Crystal	Symmetry	Functional	Volume per atom [Å³ per atom]	measured
Hg1 Si1 Sr1	C2/m, monoclinic	r2SCAN	25.8	-
γ-CuI	F-43m	r2SCAN	27.3	volume = 27.74 Å³/atom (diffraction)
In1 Pt2 Sc1	P6_3/mmc, hexagonal	r2SCAN	18.7	-
Fe2 Mo2 O13 Y3	P1, triclinic	r2SCAN+U	12.8	-
Al1 F6 Na3	Fm-3m, cubic	r2SCAN0	11.9	Al1 F6 Na3 (P21/c): volume = 11.74 Å³/atom (diffraction)
Br1 H2 O2 Sc1	Pnma, orthorhombic	r2SCAN+rVV10	11.3	-
Mg2Zr7Pt	P4/mmm	r2SCAN	22.2	-
Li1 O6 Re1 Ti1	P312, trigonal	r2SCAN	11.2	-
Li2 Mn1 O6 Te1	P-31c, trigonal	r2SCAN+U	10.3	-
Cu1 Rh1 S4	P2_1/c, monoclinic	r2SCAN	15.9	-
Be1 F4 Sr1	I4_1/a, tetragonal	r2SCAN	12.2	-
As1 Fe6 Ni1	I4/mmm, tetragonal	r2SCAN	12.1	-
trirutile CoSb2O6	-	r2SCAN+U+rVV10	11.2	volume = 11.14 Å³/atom (diffraction)
Ba1 O1 Te1 Zn1	R3m, rhombohedral	HSEsol	25.1	-
Ag3 In2 Na1	P6mm, hexagonal	r2SCAN	22.3	-
CsW2Mo2Cl13	C2	r2SCAN+U+rVV10	25.8	-